Calculations on NbMo (No. 221) with PBEsol yield an elastic stiffness coefficient c$_{44}$ of 69.51 GPa, a Poisson's ratio from the Hill-averaged bulk and shear moduli of 0.332, an aggregate compressional wave velocity V$_{P}$ of 6.099 km/s, an isotropic aggregate V$_{S}$ of 3.061 km/s and a Debye temperature from elastic constants of 402.1 K. When Nb0.5Mo0.5 (alloy, bcc, Im-3m) is measured, the Debye temperature is 380 K (calorimetric).
Calculations on TiNbO4 (P-4m2) with PBEsol yield a net magnetic moment μ of 0.1 μ_B/atom.
Calculations on SnPtS$_{4}$ (No. 156) (-0.8% [11$\bar{2}$0] uniaxial strain) with PBE yield a calculated E$_{gap}$ of 0.7 eV.
Calculations on MgIn$_{2}$GeO$_{6}$ (No. 187) (under an applied pressure of 6 GPa) with LDA yield a lattice parameter a of 3.375 Å, a lattice constant c of 11.30 Å, a crystallographic density D$_{x}$ of 6.298 g/cm^3, a mean nearest-neighbor separation of 1.920 Å, a shortest O nearest-neighbour distance of 1.755 Å and a longest O–X distance (X = first-shell neighbor) of 2.047 Å.
Calculations on hcp Ag with PET-MAD-S 1.6 (machine-learned potential) yield a V/N of 17 Å³ per atom. In the lab, it shows a volume of 17.81 Å³/atom (diffraction).
With PBEsol, we obtain for GaAl$_{3}$N$_{4}$ (No. 156) (under biaxial strain of -1% in the (0001) plane) a calculated minimum vertical band gap of 3.328 eV. When Al0.75Ga0.25N (alloy, wurtzite, P63mc) is measured, the band gap is 5.25 eV (film, 300 K, deep-UV photoluminescence).
With PBE, we obtain for La2FeScO6 (R-3) (-3% uniaxial strain along [0001]) (remark: doubtful: the run may have ended in a false, metastable or unconverged electronic or spin state) a calculated E$_{gap}$ of 0.0 eV.
Calculations on Cd$_{2}$SSe (No. 24) (under biaxial strain of +1% in the (001) plane) with PBEsol yield an effective mass of electrons of 0.08 m_e.
With PBE, we obtain for Ba2TiPbO6 (P4/mmm) a ΔH$_{f}$ of -2.3 eV per atom.
With PBEsol, we obtain for LiSi$_{2}$ (No. 140) a crystallographic density D$_{x}$ of 2.560 g/cm^3, a mean nearest-neighbor separation of 2.447 Å, a lattice parameter a of 5.982 Å, a lattice constant c of 4.577 Å and a mean distance between the lithium site and the 10 closest atoms of 2.498 Å.
With GW (G₀W₀@PBE), we obtain for AuScSn$_{2}$O$_{6}$ (No. 25) (under an applied pressure of 7.5 GPa) a calculated E$_{gap}$ of 1.1 eV.
With PET-OMat-S (machine-learned potential), we obtain for HfMoTi2O8 (P422) a V/N of 10 Å³ per atom.
With RPBE, we obtain for an atomically thin sheet of SnGeS$_{2}$Se$_{2}$ (remark: doubtful) an electron affinity (EA) of 5.0 eV.
Calculations on In$_{3}$Ga$_{2}$Al$_{3}$P$_{8}$ (No. 8) (under biaxial strain of +1.5% in the (001) plane) with PBEsol (remark: doubtful) yield an effective mass of electrons of 0.12 m_e.
With PBE, we obtain for Pt3In3Sn2 (Pmm2) (-1% biaxial strain in the (100) plane) a calculated E$_{gap}$ of 0.0 eV.
With BLYP, we obtain for MnFeNi6 (P4/mmm) a net magnetic moment μ of 1.3 μ_B/atom.